We ran PBE+D3 on a sheet of BN and found that its ionization potential is 5.93 eV.

We ran PBEsol on a substitutional P impurity at the C site (next to 4 Si) in SnSi3C2Ge2 (space group R3m, No. 160) (12.5% P doping) and found that its lattice constant a is 3.676 Å, its lattice constant c is 35.86 Å, its mean distance from the doped site to its 4 nearest neighbours is 2.447 Å and its change in volume per atom is 3.788 %.

When a t-HfO2(100) slab (film thickness 8.9 Å) is calculated with rSCAN, the ionization potential is 5.36 eV.

When the lead hafnium titanium oxide Pb2HfTiO6 (space group I4/m, No. 87) is calculated with PBE (remark: doubtful), the hole mass (harmonic mean over directions) is 0.649 m_e.

When the (11-20) surface of Ga2S3 (space group R-3c) (6.2 Å film) is calculated with PET-MAD-S 1.6+D3(BJ) (machine-learned potential), the surface energy is 0.52 J/m².

We ran PBEsol on the nickel palladium antimonide Ni2PdSb4 (space group C2/m, No. 12) and found that its density of states within about 0.4 eV of the Fermi level is 0.516 states/eV per atom and its energy of mixing from Ni3Sb4 and Pd3Sb4 in the C2/m structure is 7.577 meV/atom.

When a (100) slab of Fe-Co-Ni compound FeCoNi (space group Imm2, No. 44) (film thickness 5.0 Å) is calculated with PET-OMat-S (machine-learned potential), the surface energy is 2.38 J/m².

When a neutral W-on-Se antisite in WMoS3Se (space group R3m) (24-atom cell) is calculated with PBEsol, the net spin moment of the cell is 1.975 μB and the largest spin moment on one atom is 1.113 μB.

We ran PBE on a neutral Li interstitial in MgHfTa2O8 (space group P2) (24-atom cell) and found that its net spin moment of the cell is 0.932 μB and its largest spin moment on one atom is 0.189 μB.

We ran PBE+D3(BJ) on a neutral O vacancy (next to 3 Pt) in IrPtO4 (space group P-3m1) (24-atom cell, from the pure elements) and found that its defect formation energy is 2.26 eV.

When a sheet of HfS2 (space group P63/mmc) (1 layer) is calculated with PBE+D3(BJ), the theoretical smallest direct gap is 1.393 eV.

When the hafnium titanium vanadium oxide HfTiV2O8 (space group Pm, No. 6) is calculated with PBEsol, the density is 3.800 g/cm³, the mean distance to the nearest neighbour is 1.830 Å, the lattice constant a is 5.864 Å, the lattice constant b is 3.800 Å, the lattice constant c is 8.947 Å and the β of the conventional cell is 90.63 °.

When MgCdGe2P4 (space group I-4, No. 82) is calculated with PBEsol+D3, the hole mass (harmonic mean over directions) is 0.246 m_e, the shear modulus (Hill average) is 32.83 GPa, the Young's modulus (Hill average) is 85.92 GPa, the highest zone-centre vibration of the computed cell is 397.7 cm⁻¹, the energy of mixing from CdGeP2 and MgGeP2 in the I-42d structure is -0.782 meV/atom and the Poisson's ratio (Hill average) is 0.308.

We ran SevenNet-0 (machine-learned potential) on a (001) slab of Ni-Cu compound NiCu5 (space group P2/m, No. 10) (film thickness 18.7 Å) and found that its surface energy is 1.17 J/m².

We ran PW91 on a substitutional Co impurity at the Ni site in scandium nickel silicide ScNi2Si2 (space group I4/mmm, No. 139) (25% Co doping) and found that its density of states within about 0.4 eV of the Fermi level is 0.649 states/eV per atom, its spin polarisation near the Fermi level is 0.15 %, its net spin moment of the cell is 0.969 μB and its largest spin moment on one atom is 0.548 μB.

We ran PBEsol on a (010) slab of indium gallium aluminum phosphide InGaAl2P4 (space group Cm, No. 8) (film thickness 3.9 Å) and found that its theoretical smallest direct gap is 2.150 eV.

We ran PW91 on a neutral O vacancy defect (site 4 of 4) in NaLiI6O16 (space group P-4, No. 81) (24-atom host supercell, chemical potentials taken from the elemental phases) (remark: doubtful: it includes the strain energy of another functional's geometry) and found that its defect formation energy is 0.98 eV.

We ran PBEsol on a Cu3Au-type CdPt3(111) slab (film thickness 9.2 Å) and found that its work function is 5.11 eV.

We ran PET-OMat-S (machine-learned potential) on rock-salt SiC and found that its volume is 8.4 Å³ per atom. When SiC (R3m) is measured, the volume is 10.34 Å³/atom (diffraction).

We ran PBE+D3(BJ) on a (010) slab of silver copper sulfide AgCuS2 (space group P2_1/c, No. 14) (film thickness 7.2 Å) and found that its density of states within about 0.2 eV of the Fermi level is 0.572 states/eV per atom.

We ran MS2 on Ba2CaPbO (space group P4/mmm) (remark: doubtful: it includes the strain energy of another functional's geometry) and found that its energy of mixing from Ba3PbO and Ca3PbO in the Pm-3m structure is 64.38 meV/atom.

When a (001) slab of strontium silicide SrSi2 (space group P4_132, No. 213) (film thickness 4.9 Å) is calculated with r2SCAN, the work function is 3.30 eV.

When the platinum silicide Pt2Si3 (space group P6_3/mmc, No. 194) is calculated with PBE, the density of states within about 0.2 eV of the Fermi level is 0.309 states/eV per atom.

When a neutral Sc vacancy defect (site 4 of 4) in scandium indium nitride Sc7InN8 (space group C2/m, No. 12) (periodic cell with 32 atoms) is calculated with vdW-DF-cx (remark: doubtful), the net spin moment of the cell is 0.008 μB and the largest spin moment on one atom is 0.002 μB.